[HSE06] monoclinic Zr2ThO6 in C2/m, no. 12, at the lattice parameters of ThTi2O6: theoretical smallest direct gap = 6.377 eV
[GW (G0W0 from PBE)] trigonal ordered AlAs0.5Sb0.5 in P3m1, no. 156, +2% strain applied along the [1-100] axis: theoretical smallest direct gap = 1.090 eV
[PBE0@PBE] orthorhombic ordered Cd0.8Hg0.2Te in Imm2, no. 44: theoretical smallest direct gap = 1.497 eV [expt.: Cd0.8Hg0.2Te (alloy, F-43m): band gap 1.05 eV (300 K, optical transmission)]
[GW (G0W0 from PBE)] GeSi3 in P2/m, +2.4% biaxial strain in the (001) plane (remark: doubtful: the step to a band edge, which was taken from another method's bands, may not hold here): theoretical smallest direct gap = 0.454 eV
[GW (G0W0 from PBE)] 1T-HfSe2 in P-3m1, no. 164: theoretical smallest direct gap = 2.211 eV [expt.: smallest direct gap 2.02 eV (1T, reflectivity)]
[HSE06@PBE] orthorhombic Al2InYN4 in Pmmm, no. 47, pressure: 7.5 GPa: theoretical smallest direct gap = 2.663 eV
[HSE03] monoclinic GaScY2N4 in P2/m, no. 10: theoretical smallest direct gap = 1.334 eV
[LDA] trigonal ordered WSe1.25Te0.75 in P3m1, no. 156, (0001) biaxial strain, ε = -0.75%: theoretical smallest direct gap = 0.710 eV